Calculated properties

At the PBEsol level, the 6H-zinc sulfide(10-10) surface (10.9 Å thick film) shows a surface formation energy of 0.88 J/m^2. According to LDA, the HfTiSi2(010) surface in Pmc2_1 (10.2 Å thick film) has a mean density of states in a window of roughly ±0.2 eV centred on EF of 0.696 states/eV per atom. At the PBE level, Nb5Sb4 in I4/m shows a length of lattice vector a of 10.41 Å, a length of lattice vector c of 3.579 Å, a calculated density of 8.152 g/cm^3, a mean nearest-neighbour distance of 2.832 Å and a separation of the closest pair of atoms of 2.816 Å. When Nb5Sb4 (I4/m) is measured, a = 10.314, c = 3.557 Å (Ti5Te4 type) and the density is 8.17 g/cm³. At the PBE+D3(BJ) level, a two-dimensional structure of Sb4S3Te3 in Cm (1 layer thick) (remark: doubtful) shows an E_vac − E_VBM of 4.85 eV. At the PET-OMAD-S (machine-learned potential) level, the NiAg(10-10) surface in R-3m (4.7 Å thick film) shows a surface formation energy of 1.39 J/m^2. At the LDA level, beta-silver selenide shows a calculated band gap of 0.00 eV. Measurements on it find a band gap of 0.15 eV (orthorhombic). According to LDA, Al6P2NAs3 in P31m has a calculated band gap of 0.82 eV. At the PBE+D3(BJ) level, tantalum tetrachloride in C2/m shows a conduction-band effective mass of 2.15 m₀. According to r2SCAN, arsenic at the sulfur position (AsS) in Li3NbS4 in P-43m (on 1 of 16 sublattice sites) has a length of lattice vector a of 6.066 Å and a mean distance between the dopant and its 4 nearest neighbours of 2.695 Å. At the r2SCAN level, R8 Ge in R-3 shows a volume of 20.8 Å³/atom. When Ge (Fd-3m) is measured, the volume is 22.64 Å³/atom (298 K, diffraction). According to r2SCAN, WO3 in Cmcm has a calculated max. energy gap near EF of 1.231 eV and a calculated highest occupied to lowest unoccupied eigenvalue gap of 1.231 eV. As measured, WO3 (phase not stated) has a band gap of 2.6 eV (direct). At the PBEsol level, gold at the nickel position (AuNi) in NiAs-type nickel(II) sulfide (Au doping level: 8.33%) shows a length of lattice vector a of 3.449 Å, a length of lattice vector c of 5.133 Å, a mean distance between the dopant and its 8 nearest neighbours of 2.552 Å and a relative change in volume per atom of 3.722 %. At the PBE level, a neutral strontium self-interstitial (Sr_i) in SrMg2N2 in P-3m1 (relative to the pure elements, supercell of 30 atoms) shows a formation energy of 7.19 eV. At the WC level, lithium at the magnesium position (LiMg) in a sheet of MgH2O2 (on 1 of 7 sublattice sites) shows a vacuum work function of 4.40 eV. According to HSE06@PBE, the disilicon dinitride oxide(010) surface in Cmc2_1 (8.3 Å thick film) has an E_vac − E_CBM of 2.94 eV. According to PBEsol, the tantalum pentoxide(100) surface in Cmmm (9.7 Å thick film) (remark: doubtful: it includes the strain energy of another functional's geometry) has a surface formation energy of 0.85 J/m^2. According to r2SCAN, the W5Mo2(100) surface in Fmmm (4.7 Å thick film) has a mean nearest-neighbour distance of 2.545 Å, a distance between the top and bottom atomic planes of the slab of 3.120 Å and a separation of the closest pair of atoms of 2.466 Å. At the PBE level, a neutral antimony self-interstitial (Sb_i) in BiSb3SeTe5 in Cm (30-site supercell) shows a calculated highest occupied to lowest unoccupied eigenvalue gap of 0.000 eV. At the PBE level, the TiMo(100) surface in Cmmm (11.1 Å thick film) shows a mean nearest-neighbour distance of 2.624 Å, a distance between the top and bottom atomic planes of the slab of 9.411 Å and a separation of the closest pair of atoms of 2.571 Å. According to MACE-MPA-0 (machine-learned potential), iron monoaluminide in Pm-3m has a heat of formation of -0.32 eV/atom. Experimentally, it has a formation enthalpy of -50 kJ/mol, or -0.26 eV/atom (B2). According to r2SCAN, a neutral arsenic-on-indium antisite defect (AsIn) (site 4 of 6) in In6Ga2PAs7 in Pm (32-site supercell) has an average nearest-neighbor outward relaxation at the defect site of -0.015 Å and a largest displacement magnitude among host-lattice atoms of 0.147 Å. According to PET-OMAD-S (machine-learned potential), the L10 PdPt(101) surface (9.0 Å thick film) has a surface formation energy of 1.61 J/m^2. According to WC, the diamond cubic silicon(001) surface in Fd-3m (9.5-Å-thick slab passivated with hydrogen) has an E_vac − E_CBM of 3.74 eV. At the PBE level, the Pb2SSe(11-20) surface in R-3m (6.4 Å thick film) shows a vacuum work function of 4.10 eV.